Simulation summary

crystal & space group & system & experiment & method & result \\
\hline
wurtzite zinc oxide(10$\bar{1}$0) slab & - & 5.7 Å film & ionisation energy 7.82 eV ((10-10) face) & PBE & ionisation energy 5.85 eV \\
RuB2-type osmium diboride & - & neutral missing osmium atom (v$_\text{Os}$), 24-atom cell & - & r2SCAN & density of electronic states g(E) within roughly 0.4 eV on either side of the Fermi level 0.220 states/eV per atom \\
HfZrTi2O8 & Imm2 & (100) surface, 10.1 Å film & - & PBEsol & electron affinity χ 5.35 eV \\
HfZrSi$_2$O$_8$ & No. 119 & - & - & PBE & E$_f$ -3.13 eV atom⁻¹ \\